Computed values

compound & symmetry & expt. & method & result \\
\hline
AlB2-type TiB2 & - & volume 8.55 Å³/atom (diffraction) & SevenNet-l3i5 (machine-learned potential) & atomic volume 8.6 Å^3/atom \\
GeSb2Se4 & R-3m, rhombohedral & - & LDA & near-Fermi-level density of states (DOS, window half-width ≈ 0.2 eV) 0.345 states/eV per atom \\